DFT results

As measured, La3Au3Sb4 (I-43d) has a band gap of 0.15 eV (polycrystal, optical reflectivity). According to HSE, La3Au3Sb4 (I-43d) has a calculated band gap of 0.91 eV.
At the r²SCAN+rVV10 level, CdPtO2(OH)2 (P21/c) shows a calculated band gap of 1.42 eV.
At the HSE level, ordered Na₀.₅Li₀.₅GaGeSe₄ (#81) shows a calculated band gap of 2.96 eV.
At the HSE level, Sc₁₅FeO₂₄ (#148) shows a calculated band gap of 4.04 eV.
In experiments on CrTaO4 (alloy, P42/mnm), the band gap is 2.82 eV (UV-vis diffuse reflectance). At the HSE level, CrTaO₄ (chromium(III) tantalate) (#109) shows a calculated band gap of 4.03 eV.
At the G0W0 with spin-orbit coupling level, MgSc2Te4 (R-3m) shows a calculated band gap of 1.69 eV.
Experimentally, MgSe (zinc blende, F-43m) has a band gap of 4.05 eV (300 K). At the r²SCAN+rVV10 level, NiAs-type MgSe (P63/mmc) shows a calculated band gap of 3.09 eV.
At the r²SCAN level, Os₄ThNa₂Si₄ (#139) shows a calculated band gap of 0.00 eV.
At the HSE level, In₂W₃O₁₂ (indium(III) tungstate) (#198) shows a calculated band gap of 6.17 eV.
According to HSE, Mg4Zn7O11 (Cc) has a calculated band gap of 3.41 eV.
According to HSE, MgBaSb (#139) has a calculated band gap of 0.00 eV.
At the r²SCAN level, Cu₃Ac₂Sr₄Ba₆O₆N₆ (#71) shows a calculated band gap of 0.00 eV.
According to HSE, SnAg₂F₆ (#162) has a calculated band gap of 3.10 eV.
According to HSE, Pa₄LuGd₃O₁₆ (#115) has a calculated band gap of 4.26 eV.
At the HSE level, β-strontium carbodiimide shows a calculated band gap of 4.43 eV.
At the r²SCAN level, SnFe₃ (#221) shows a calculated band gap of 0.00 eV.
According to HSE, KLiCdTe2 (Cmc21) has a calculated band gap of 2.25 eV.
At the HSE level, ordered Zr₀.₂₅Ti₀.₇₅O₂ (#13) shows a calculated band gap of 4.61 eV.
According to HSE, Cs₂GeSb₂ (#72) has a calculated band gap of 1.05 eV.
According to HSE, PuGeO4 (I41/a) has a calculated band gap of 3.27 eV.
At the DD-RSH-CAM with spin-orbit coupling level, Bi₂Ge₃O₉ (#176) shows a calculated band gap of 5.76 eV.
At the rev-vdW-DF2 level, InO(NO3) (Aem2) shows a calculated band gap of 1.55 eV.
Experiment gives CdAs2 (I4122) a band gap of 1.0 eV (298 K). According to HSE, CdAs₂ (cadmium diarsenide) (#98) has a calculated band gap of 0.93 eV.
At the HSE level, Pt₃SrO₆ (#71) shows a calculated band gap of 0.64 eV.
At the r²SCAN level, Ni4Cu2Be3Si3 (P21) shows a calculated band gap of 0.00 eV.
At the HSE06+D3 level, AlScTeS₂ (#12) shows a calculated band gap of 2.26 eV.
According to HSE, SnSiO4 (I41/amd) has a calculated band gap of 4.24 eV.
According to r²SCAN, NbO(PO₄) (niobium oxide phosphate) (#29) has a calculated band gap of 3.12 eV.
According to r²SCAN, Ca7Mn16BeAs16 (Cm) has a calculated band gap of 0.64 eV.
When BaMoO4 (I41/a) is measured, the optical gap is 4.3 eV (scheelite, powder, solid-state synthesis at 900 C, crystallite size 154 nm, UV-Vis absorption). At the HSE level, scheelite-type BaMoO4 (I41/a) shows a calculated band gap of 5.59 eV.
In the lab, LaScO3 (Pnma) shows a band gap of 6.0 eV (onset of optical conductivity). At the HSE level, LaScO₃ (lanthanum scandium oxide) (#194) shows a calculated band gap of 4.92 eV.
According to HSE, CdMg₈Na₇OF₂₃ (#6) has a calculated band gap of 5.30 eV.